Computed values

compound; symmetry; case; functional; computed VBM–CBM gap [eV]; experiment
BaCaS2; R-3m; -0.8% biaxial strain in the (0001) plane; WC; 2.0; -
GaS; R-3m, no. 166; -; HSE06+D3; 2.6; GaS (3-layer polytype, R-3m): band gap = 2.55 eV (film, room-temperature photoluminescence)